Computed values

r2SCAN run on MgZrN₂ (P3m1) finished: atomic volume = 12.7 A^3/atom
HSE06 run on Rb₂Ca₂O₃ (P2₁/c) finished: atomic volume = 20.8 A^3/atom
r2SCAN run on LuNiRu (Imma) finished: atomic volume = 15.7 A^3/atom
r2SCAN run on Zn₂Si₂As₃P (C2) finished: atomic volume = 20.8 A^3/atom
r²SCAN+rVV10 run on K₂TeSe₂ (Cmc2₁) finished: atomic volume = 31.3 A^3/atom
r²SCAN+rVV10 run on Li₃MgPd₂ (Pmm2) finished: atomic volume = 14.7 A^3/atom
r²SCAN+rVV10 run on Fe₃Co (P4/mmm) finished: atomic volume = 11.3 A^3/atom
r2SCAN run on β-LiAlO₂ finished: atomic volume = 10.1 A^3/atom; vs observed: LiAlO2 (P41212): volume = 10.52 Å³/atom (diffraction)
HSE06 run on Mg₂Mn₃O₈ (P6₃mc) finished: atomic volume = 10.1 A^3/atom
r2SCAN run on TiCd (P4/nmm) finished: atomic volume = 18.8 A^3/atom; vs observed: volume = 18.88 Å³/atom (diffraction)
r2SCAN run on Sc₂CuAl₃ (P6₃/mmc) finished: atomic volume = 17.0 A^3/atom
r2SCAN run on Fe₂Ni₂Ga (R3̄m) finished: atomic volume = 11.7 A^3/atom
HSE06 run on LiTaO₂ (P6₃/mmc) finished: atomic volume = 9.4 A^3/atom
r2SCAN run on MnAl₂ (I4/mmm) finished: atomic volume = 14.1 A^3/atom
rev-vdW-DF2 run on TbCl₂F (C2/c) finished: atomic volume = 20.6 A^3/atom
r2SCAN run on Co₅Ga (C2/m) finished: atomic volume = 11.3 A^3/atom
r²SCAN+rVV10 run on Ge5Se7 (C2/m) finished: atomic volume = 23.2 A^3/atom
r2SCAN run on Nd₃FeO₆ (Cmc2₁) finished: atomic volume = 15.0 A^3/atom
r²SCAN+rVV10 run on Ni₈Zn (P3̄1m) finished: atomic volume = 10.6 A^3/atom
r2SCAN run on VNiAl (P4mm) finished: atomic volume = 12.7 A^3/atom
r2SCAN run on Lu₁₂Y₁₁AgO₂₄(O₂)₁₂ (Cm) finished: atomic volume = 12.5 A^3/atom
r2SCAN run on NdFe₂Ge₂ (I4/mmm) finished: atomic volume = 17.6 A^3/atom
r2SCAN run on CdGe2O5 (P-1) finished: atomic volume = 11.3 A^3/atom
r²SCAN+rVV10 run on Na₂MgBr₄ (I4/mmm) finished: atomic volume = 28.9 A^3/atom
r²SCAN+U run on Mn₂FeTaO₆ (R3) finished: atomic volume = 11.3 A^3/atom
r2SCAN run on Cs₃Mg₂F₇ (I4/mmm) finished: atomic volume = 16.9 A^3/atom
r²SCAN+U run on Y₇Cu₁₆NiO₃₂ (P1) finished: atomic volume = 10.8 A^3/atom
r²SCAN+rVV10 run on CoSb₃ skutterudite, treated as non-magnetic finished: atomic volume = 22.9 A^3/atom; vs observed: CoSb3 (Im-3): volume = 23.69 Å³/atom (diffraction)
r2SCAN run on Ba₃Ge₄Ta₆O₂₆ (P6̄2m) finished: atomic volume = 14.5 A^3/atom
r²SCAN+D4 run on Si₂Te (P1̄) finished: atomic volume = 25.7 A^3/atom
HSE06 run on V₆O₁₃ (C2/m) finished: atomic volume = 11.4 A^3/atom; vs observed: volume = 11.49 Å³/atom (diffraction)
r2SCAN run on LiMoO₂ (P1̄) finished: atomic volume = 9.2 A^3/atom